Simulation summary

PBEsol gives Ti2MoCu (Fm-3m) a formation energy of -0.1 eV per atom.
WC gives CdTe (Cm) a volume of 34 Å³ per atom. Experiment gives CdTe (F-43m) a volume of 34.01 Å³/atom (diffraction).
r2SCAN predicts that paramontroseite vanadium(IV) oxide ([001]–[100] shear strain: +1.8%) has a mean distance to the nearest neighbour of 1.845 Å, a shortest distance from O to its first shell of neighbours of 1.833 Å and a longest distance from O to its first shell of neighbours of 2.099 Å.
MS2 gives Ga$_{2}$Al$_{2}$S$_{2}$Te$_{3}$Se (P1) (remark: doubtful: it includes the strain energy of another functional's geometry) a formation energy of -0.6 eV per atom.
r2SCAN gives Cu2MgSiSeSTe2 (Cm) a calculated band gap of 1.0 eV.
LDA predicts that Na$_{2}$Fe$_{2}$OTe$_{2}$ (I4/mmm) (remark: doubtful: it includes the strain energy of another functional's geometry) has a formation energy of -0.5 eV per atom.
HISS+SOC gives Au2Ni3Sn2 (R-3m) a volume of 15 Å³ per atom.
r2SCAN predicts that Li$_{2}$MgGeS$_{4}$ (I-4) has a static dielectric constant of 7.
TASK gives elemental phosphorus (R-3m) a calculated smallest direct gap of 4.121 eV. In experiments on P (black phosphorus, Cmce), the band gap is 0.3 eV (bulk).
PET-OMat-S (machine-learned potential) predicts that GaAl$_{3}$N$_{3}$As (Amm2) has a volume of 13 Å³ per atom.
PBEsol gives scheelite lanthanum orthoniobate (ε_[001] = -3%, uniaxial) a static dielectric constant of 19. In experiments on unstrained LaNbO4 (C2/c), the static permittivity is 20 (ceramic, at microwave frequency).
HSE06 gives Mg$_{2}$Er (I4$_{1}$/amd) a net magnetic moment of 1.1 μB per atom.